HSE06 predicts that ordered Cd$_{0.75}$Zn$_{0.25}$O (P$\bar{4}$3m, No. 215) has a calculated band gap of 1.22 eV. As measured, Cd0.75Zn0.25O (alloy, Fm-3m) has an optical gap of 2.8 eV.
HSE06 predicts that Al$_{7}$BN$_{8}$ (Cm, No. 8) has a calculated band gap of 5.09 eV.
r2SCAN+rVV10 gives Pt$_{2}$NiNb (I4/mmm, No. 139) a calculated band gap of 0.00 eV.
HSE06 predicts that HfPbO$_{4}$ (Cmmm, No. 65) has a calculated band gap of 2.54 eV.
HSE06 predicts that GaNa$_{3}$As$_{2}$ (Ibam, No. 72) has a calculated band gap of 1.39 eV.
HSE06 predicts that Cu$_{3}$TmI$_{3}$Cl$_{3}$ (C2/m, No. 12) (remark: 4f levels left out) has a calculated band gap of 3.00 eV.
r2SCAN+rVV10 predicts that Cs7Ca2H11 (I4/mmm) has a calculated band gap of 2.78 eV.
HSE06 predicts that B2TeO6 (P-1) has a calculated band gap of 5.06 eV.
HSE06 gives NiB$_{32}$As$_{32}$ (P$\bar{4}$3m, No. 215) a calculated band gap of 1.73 eV.
r²SCAN gives full-Heusler Pd$_{2}$MgSb a calculated band gap of 0.00 eV.
HSE06 predicts that barium nickel oxide (BaNiO₂) (Pnma) has a calculated band gap of 3.11 eV.
r2SCAN+rVV10 gives Li2LuBiTe4 (P2/m) a calculated band gap of 1.61 eV.
HSE06 gives RuReSiO8 (C2221) a calculated band gap of 2.23 eV.
r²SCAN gives LaMoSbO6 (P21/c) a calculated band gap of 2.97 eV.
DD-r2SCANH with spin-orbit coupling predicts that BeZnTe$_{2}$ (Pmn2$_{1}$, No. 31) has a calculated band gap of 2.72 eV.
HSE06 gives CdS2 (P21/c) a calculated band gap of 2.12 eV.
HSE06 predicts that ordered Ba$_{0.5}$Sr$_{0.5}$C$_{2}$ (C2, No. 5) has a calculated band gap of 3.31 eV.
r2SCAN+rVV10 gives In$_{5}$Te$_{6}$ (C2/m, No. 12) a calculated band gap of 0.00 eV.
HSE06 predicts that Re$_{2}$Zn$_{5}$N$_{8}$ (P$\bar{4}$, No. 81) has a calculated band gap of 2.15 eV.
r2SCANh predicts that Al$_{2}$LaN$_{3}$ (Cmc2$_{1}$, No. 36) has a calculated band gap of 2.78 eV.
HSE06 gives PdSe (P4$_{2}$/mmc, No. 131) a calculated band gap of 0.00 eV. In experiments on PdSe (B34, P42/m), the band gap is 0.2 eV (polycrystal, thermal gap, n-type).
HSE06 gives AlBiBa$_{2}$O$_{6}$ (R$\bar{3}$m, No. 166) a calculated band gap of 2.48 eV.
HSE06 gives Ruddlesden-Popper Sr2TiO4 (I4/mmm) a calculated band gap of 3.52 eV. When it is measured, the band gap is 3.52 eV (powder, 295 K, diffuse reflectance).
HSE06 predicts that TcPt$_{14}$LiO$_{16}$ (P$\bar{1}$, No. 2) has a calculated band gap of 0.86 eV.